DFT results

YNaCs2Cl6 (Fm-3m) by r²SCAN+rVV10 -> mass density 3.25 g cm⁻³, decomposition energy (negative if stable) -30 meV per atom, E_coh per atom 4.03 eV/atom
TlBSe3 (Cc) by DFT-PBE -> atomic volume 26.3 A^3/atom; vs observed: volume = 24.00 Å³/atom (diffraction)
Al2ZnTe4 (I-4) by HSEsol -> calculated band gap 2.37 eV
HgBaSiTe4 (I-4) by r²SCAN+rVV10 -> atomic volume 35.5 A^3/atom
AgRb2P (Cmcm) by r²SCAN+rVV10 -> mass density 4.23 g cm⁻³, decomposition energy (negative if stable) -55 meV per atom, E_coh per atom 2.51 eV/atom
WMnMgBr7 (P2/c), element: W by PBEsol+U+V (U and V by linear response) -> maximum local magnetic moment (PBEsol+U+V) 4.56 μ_B
Rb2LaSbSe4 (Cm) by r²SCAN with spin-orbit coupling -> valley splitting at the valence band maximum (r2SCAN) 15 meV
NiHf2S (P6_3/mmc) by DFT-r2SCAN -> ΔH_f -0.92 eV/atom
VBO4 (I-4) by DFT-r2SCAN -> atomic volume 14.0 A^3/atom
Rb2AgRhCl6 (Fm-3m) by r²SCAN+rVV10 -> mass density 3.99 g cm⁻³, decomposition energy (negative if stable) -7 meV per atom, E_coh per atom 3.33 eV/atom
Ta6ZrB4C5 (R3m) by DFT-r2SCAN -> ΔH_f -0.75 eV/atom
FeKO2 (R-3m) by r²SCAN+U -> net spin moment 0.00 μB/atom
RbMn2AlO6 (Cm) by r²SCAN+rVV10 (remark: the magnetic order is undecided) -> net spin moment 0.60 μB/atom
HfGeTe4 (Cmc21) by r²SCAN+rVV10 -> mass density 7.11 g cm⁻³, decomposition energy (negative if stable) -14 meV per atom, E_coh per atom 3.99 eV/atom; vs observed: density = 7.35 g/cm³ (orthorhombic, 113 K, X-ray density)
Ti2Sc3K3O10 (Cmcm) by r²SCAN+rVV10 -> net spin moment 0.00 μB/atom
wurtzite ZnTe by HSE06 with spin-orbit coupling -> calculated band gap 2.03 eV; vs observed: ZnTe (P63mc): band gap = 2.3 eV (nanostructure, micro-photoluminescence of single nanowires at room temperature)